r2SCAN meta-GGA run on Pr3SmPd2Sn2O14 [C2/m, no. 12] finished: formation enthalpy = -2.39 eV atom⁻¹
r2SCANh run on USc6C6 [R-3] finished: formation enthalpy = -0.62 eV atom⁻¹
r2SCAN meta-GGA run on BaNb3O6 [Immm] finished: formation enthalpy = -2.75 eV atom⁻¹
HSE06+D3 run on HgZn2(SeH)Se2Cl [P21/m, no. 11] finished: formation enthalpy = -0.61 eV atom⁻¹
r2SCAN meta-GGA run on ThBe13 [Fm-3c] finished: formation enthalpy = -0.17 eV atom⁻¹
HSEsol run on zinc-blende CdSe [F-43m] finished: formation enthalpy = -0.73 eV atom⁻¹ [measured: CdSe (P63mc): formation enthalpy = -140 kJ/mol (298 K, thermochemical tables)]
r2SCAN meta-GGA run on CuMnS2 [Cm] finished: formation enthalpy = -0.68 eV atom⁻¹
r2SCAN meta-GGA run on Cu4Si [P213] finished: formation enthalpy = -0.08 eV atom⁻¹